DFT results

With GGA-PBEsol, we obtain for β′-AgZn (space group Pm-3m) a cell volume per atom of 15 Å3/atom. In the lab, it shows a volume of 15.72 Å³/atom (diffraction).